DFT results

crystal; space group; system; method; remark; E_f [eV per atom]; experimental value
orthorhombic Li₂TiWO₆; Pmm2, #25; -; DFT-PBE; -; -2.39; -
hexagonal CdCo₆Ge₆; P6/mmm, #191; -; DFT-PBE; -; -0.11; -
CaSb2; P21/m; -; PBE+D3; doubtful: it includes the strain energy of another functional's geometry; -0.65; -
rhombohedral Li₂MgSnGe₂; R3m, #160; -; DFT-PBE; -; -0.24; -
orthorhombic Lu₃Pt₂PdBi₃; Imm2, #44; -; LAK; doubtful: it includes the strain energy of another functional's geometry; -0.92; -
hexagonal LaRu₃Si₂; P6/mmm, #191; P63/mcm symmetry prior to optimization; SevenNet-0 (machine-learned potential); -; -0.68; -
orthorhombic iron distannide (FeSn₂); Fmmm, #69; -; MACE-MPA-0 (machine-learned potential); -; 0.03; -
orthorhombic TaWMo₂P₄; Pmm2, #25; -; DFT-PBE; -; -0.67; -
CaMgSeTe; R3m; -; PET-OMat-S (machine-learned potential); -; -1.39; -
Hg2PI; P3m1; -; PBE+D3(BJ); -; -0.09; -
rhombohedral Hg₅S₄Se; R3m, #160; -; DFT-r2SCAN; doubtful: it includes the strain energy of another functional's geometry; -0.19; -
B20 cobalt monogermanide; -; -; DFT-PBEsol; doubtful: it includes the strain energy of another functional's geometry; -0.23; -
CdAlTlTe4; I-4; -; DFT-PBE; -; -0.33; -
rhombohedral TiNb₂Se₆; R3̄, #148; -; DFT (LDA); -; -0.98; -
monoclinic CdCo₂Al₂O₇; C2/c, #15; -; PBE+U; -; -2.15; -
hexagonal Sr₂Ni₅Cd₅; P6̄m2, #187; -; SevenNet-l3i5 (machine-learned potential); -; -0.09; -
monoclinic PtPd₃SiGe₃; Pm, #6; -; SCAN; doubtful: it includes the strain energy of another functional's geometry; -0.58; -
monoclinic V₃Mn₃Si₂; Pm, #6; -; revPBE; doubtful: it includes the strain energy of another functional's geometry; -0.35; -
Bi3FeAl2O9; P4/mmm; -; DFT-PBE; -; -1.68; -
Ga2Al3As5; R3m; -; PET-MAD-S 1.6 (machine-learned potential); -; -0.55; -
6H-cadmium(II) iodide; P3m1, #156; -; PBE+D3(BJ); -; -0.86; CdI2 (phase not stated): formation enthalpy = -203 kJ/mol (298 K)
rhombohedral In₄TeSe₂S; R3m, #160; -; r2SCAN+D4; doubtful: it includes the strain energy of another functional's geometry; -0.61; -
ScTiN2; P4mm; -; DFT-PBEsol; -; -2.00; -
monoclinic AsAl₂BN₄; Pm, #6; -; PET-OMat-S (machine-learned potential); -; -0.54; -
PbSnAs2; R3m; -; DFT-PBEsol; -; 0.14; -
monoclinic Zr₂S₃Se; Cm, #8; -; r2SCAN+rVV10; doubtful: it includes the strain energy of another functional's geometry; -1.58; -
AgNi2Al3; P2/m; -; PET-OMat-S (machine-learned potential); -; -0.35; -
B2 nickel monosilicide; -; -; DFT-PBEsol; doubtful: it includes the strain energy of another functional's geometry; -0.36; NiSi (Pnma): formation enthalpy = -20.6 kcal/mol, or -0.447 eV/atom (298 K)
tetragonal TiTaW₂; P4/mmm, #123; -; DFT (LDA); -; -0.04; -
orthorhombic GaAlAsSb; Pmm2, #25; -; DFT-PBE; -; -0.26; -
vulcanite CuTe; Pmmn; -; r2SCAN+D3(BJ); -; -0.06; formation enthalpy = -23.5 kJ/mol, or -0.122 eV per atom (give or take 0.016, at 298 K, from the electromotive force of cells)
K2NiF4-type K₂MgF₄; -; -; DFT-PBEsol; -; -3.16; -